{"formula": "Cd2Li", "sg": "No. 191", "xc": "PBE+D3(BJ)", "density of states N(E) averaged over approximately EF ± 0.2 eV [states/eV per atom]": 0.278, "average Fermi velocity [10⁵ m/s]": 10.85}
{"formula": "PtS2", "sg": "No. 164", "case": "+1.6% biaxial strain parallel to (0001), zero out-of-plane strain", "xc": "GFN1-xTB (tight binding)", "lowest optical phonon frequency at Γ (imaginary shown as negative) [cm-1]": -122.3}
{"formula": "ordered Si0.5Ge0.5", "sg": "No. 119", "xc": "PBE", "volume [Å³ per atom]": 22.0}
{"formula": "Sn4Cu4PdAu3", "sg": "No. 38", "case": "uniaxial [100] strain of -2.25%", "xc": "rSCAN", "volume [Å³ per atom]": 17.6}
{"formula": "CsCl-type FeTi", "case": "+3.6% biaxial strain parallel to (001), zero out-of-plane strain", "xc": "PET-OMat-S (machine-learned potential)", "lowest optical phonon frequency at Γ (imaginary shown as negative) [cm-1]": 198.4}
{"formula": "Pb2ZrTiO6", "sg": "P4mm", "xc": "LDA+U", "remark": "doubtful: it relaxed to a cell whose proportions differ from the given one's by over 8%", "volume [Å³ per atom]": 13.1}
{"formula": "CdSrF4", "sg": "No. 123", "xc": "PBEsol", "average electron effective mass [m_0]": 0.49}
{"formula": "MoCaSr2O6", "sg": "No. 225", "xc": "PET-MAD-S 1.6 (machine-learned potential)", "volume [Å³ per atom]": 14.0, "experimental value": "MoCaSr2O6 (P21/c): volume = 13.79 Å³/atom (diffraction)"}
{"formula": "KBr", "sg": "No. 194", "xc": "PBEsol", "static dielectric constant": 3.9, "experimental value": "KBr (Fm-3m): static permittivity = 4.78 (298 K, at 2 MHz)"}
{"formula": "NbTaLi2O6", "sg": "No. 15", "xc": "PBEsol", "remark": "doubtful: it includes the strain energy of another functional's geometry", "formation energy [eV/atom]": -2.66}
{"formula": "NbTiN2", "sg": "No. 12", "xc": "PBEsol", "volume [Å³ per atom]": 10.0}
{"formula": "HgMgNF", "sg": "No. 156", "xc": "PBEsol", "density [g/cm³]": 6.745, "average nearest-neighbor distance ⟨dNN⟩ [Å]": 2.006, "cell parameter a [Å]": 3.491, "cell length c [Å]": 6.014, "mean radius of the first coordination shell around the mercury site [Å]": 2.046}
{"formula": "ZnCu2Ni", "sg": "No. 123", "case": "uniaxial [001] strain of +3%", "xc": "PET-OMAD-S (machine-learned potential)", "volume [Å³ per atom]": 11.5, "experimental value": "unstrained ZnCu2Ni (P4/mmm): volume = 12.01 Å³/atom (diffraction)"}
{"formula": "nordenskiöldine (CaB2SnO6)", "case": "at 16 GPa", "xc": "HSE06@PBE", "calculated energy gap [eV]": 6.46}
{"formula": "Zn5Co7BC2", "sg": "No. 51", "xc": "PBE", "volume [Å³ per atom]": 10.4}
{"formula": "anatase-type ZrO2", "sg": "I41/amd", "case": "-3% biaxial strain in the (110) plane, other dimensions held", "xc": "PET-MAD-S 1.6+D3(BJ) (machine-learned potential)", "strain energy [meV/atom]": 31.36, "average in-plane stress (tensile positive) [GPa]": -12.41}
{"formula": "WO3", "sg": "No. 113", "case": "uniaxial [110] strain of +1%", "xc": "HSE06@PBE", "calculated direct band gap [eV]": 3.002, "experimental value": "unstrained WO3 (P21/c): smallest direct gap = 3.5 eV (direct optical gap, photoelectrochemical)"}
{"formula": "wurtzite MgO", "sg": "No. 186", "case": "shear strain of +3.38% between the [1-100] and [11-20] directions", "xc": "HSE06@PBE", "calculated energy gap [eV]": 5.07, "experimental value": "unstrained MgO (rock salt, Fm-3m): band gap = 7.83 eV"}
{"formula": "Al4GaN5", "sg": "R3m", "case": "-1.6% biaxial strain in the (0001) plane", "xc": "PBEsol", "strain perpendicular to the (0001) plane [%]": 0.630}
{"formula": "Mn3SSe2", "sg": "No. 12", "xc": "PBEsol", "remark": "doubtful", "formation energy [eV/atom]": -0.36}
{"formula": "ordered ZnS0.5Se0.5", "sg": "No. 156", "case": "(0001) biaxial strain, ε = -0.8%", "xc": "r2SCAN", "average electron effective mass [m_0]": 0.16}
{"formula": "AlSc2N3", "sg": "No. 71", "case": "(001) biaxial strain, ε = -1.5%", "xc": "CHGNet 0.3.0+D3(BJ) (machine-learned potential)", "strain energy [meV/atom]": 4.948, "average in-plane stress (tensile positive) [GPa]": -5.538}
{"formula": "Mg2AsI", "sg": "No. 160", "case": "uniaxial [11-20] strain of +1.5%", "xc": "PBEsol", "remark": "without LO-TO splitting", "top zone-centre optical mode [cm-1]": 343}
{"formula": "Sn2As2O7", "sg": "No. 14", "xc": "MACE-MPA-0 (machine-learned potential)", "remark": "without LO-TO splitting", "top zone-centre optical mode [cm-1]": 862}